DFT results

With HSE06 hybrid DFT, we obtain for NbO [Pm-3m] (+3% (110) biaxial strain) a wavenumber of the lowest-lying optical phonon at the Brillouin zone centre (negative if imaginary) of 76.61 1/cm.

Calculations on CaB2HfO6 [R-3c] with DFT (PBEsol) yield a wavenumber of the lowest-lying optical phonon at the Brillouin zone centre (negative if imaginary) of 48.10 1/cm, a direction-averaged optical dielectric constant of 3.427, a mean long-wavelength refractive index of 1.851 and a signed birefringence (n_ε − n_ω) of -0.137.

Calculations on CdInGaSe2Te2 [C2] with r2SCAN meta-GGA yield a wavenumber of the lowest-lying optical phonon at the Brillouin zone centre (negative if imaginary) of 49.32 1/cm, a direction-averaged optical dielectric constant of 7.372 and a mean long-wavelength refractive index of 2.715.

Calculations on w-BN [P63mc] (-3% uniaxial strain along [11-20]) with r2SCAN meta-GGA yield a wavenumber of the lowest-lying optical phonon at the Brillouin zone centre (negative if imaginary) of 486.0 1/cm, a Tr(κ_L)/3 at 300 K of 751.4 W m⁻¹ K⁻¹, a κ_L (⊥ c, 300 K) of 777.6 W m⁻¹ K⁻¹, a c-axis component of the lattice thermal conductivity tensor at 300 K of 699.0 W m⁻¹ K⁻¹ and a mean phonon thermal conductivity κ_ph at 300 K, excluding phonon-isotope scattering of 1466 W m⁻¹ K⁻¹. Experimentally, unstrained BN (P63/mmc) has a thermal conductivity of 4.8 W/(m K) (along c, 295 K, time-domain thermoreflectance). Experimentally, unstrained BN (phase not stated) has a thermal conductivity of 390 W/(m K) (in the basal plane, 300 K, pyrolytic, parallel to layers, 95.6% dense). Experimentally, unstrained BN (zincblende, F-43m) has a thermal conductivity of 7.4 W/(cm K).

Calculations on delta′-Ti2N [I41/amd] with DFT (PBEsol) yield a wavenumber of the lowest-lying optical phonon at the Brillouin zone centre (negative if imaginary) of 220.9 1/cm.

Calculations on YAlSn [P-6m2] (same cell size and shape as LaAlSn) with r2SCAN meta-GGA yield a wavenumber of the lowest-lying optical phonon at the Brillouin zone centre (negative if imaginary) of -78.81 1/cm.

Calculations on ZrHf2SSe5 [P3m1] (at 1.5 GPa) with r2SCAN+rVV10 yield a wavenumber of the lowest-lying optical phonon at the Brillouin zone centre (negative if imaginary) of 22.66 1/cm.

With PET-MAD-S 1.6 (machine-learned potential), we obtain for LuScZnIn [I4/mmm] a wavenumber of the lowest-lying optical phonon at the Brillouin zone centre (negative if imaginary) of 69.92 1/cm.

With DFT (PBEsol), we obtain for InGaPSb [P3m1] (-2% (0001) biaxial strain) a wavenumber of the lowest-lying optical phonon at the Brillouin zone centre (negative if imaginary) of 30.14 1/cm.

With PET-MAD-S 1.6 (machine-learned potential), we obtain for Si2CN4 [Aea2] (+2.4% [100] uniaxial strain, lateral dimensions fixed) a wavenumber of the lowest-lying optical phonon at the Brillouin zone centre (negative if imaginary) of 117.3 1/cm.

Calculations on CsSbCl6 [R-3] with r2SCAN meta-GGA yield a wavenumber of the lowest-lying optical phonon at the Brillouin zone centre (negative if imaginary) of 39.95 1/cm.

With DFT-LDA, we obtain for Ga2Se2Te [R-3m] (+1% biaxial strain in the (0001) plane) a wavenumber of the lowest-lying optical phonon at the Brillouin zone centre (negative if imaginary) of -40.07 1/cm.